Computed values

Formula	Symmetry	Method	Result	experimental value
Cs2AgTaS4	Fddd, orthorhombic	GGA-PBE	heat of formation -1.11 eV atom⁻¹	-
LiHS	Pmc21, orthorhombic	GGA-PBEsol	length of lattice vector a 6.106 Å; b lattice parameter 3.863 Å; c lattice constant 7.722 Å; mass density 1.459 g/cc; average nearest-neighbour interatomic distance 1.726 Å; minimum first-shell coordination distance d_min of H 1.358 Å	a = 6.149, b = 3.938, c = 7.834 Å (diffraction, on the paper's own axes); LiHS (P42/mmc): density = 1.38 g/cm³